Calculated properties

[PBEsol+DMFT] CrRh3 (Pmmn): largest screened d-shell local moment in the paramagnetic phase = 0.604 μB, max. instantaneous d moment = 2.245 μB, quasiparticle mass enhancement 1/Z = 1.349
[SCAN+rVV10] C14H8ClNO2 (P212121), at 3 GPa (remark: doubtful: the cell isn't fully relaxed): cell volume per atom = 8.8 Å^3/atom; vs measured: C14H8ClNO2 (P212121) at ambient pressure: volume = 10.99 Å³/atom (294 K, diffraction)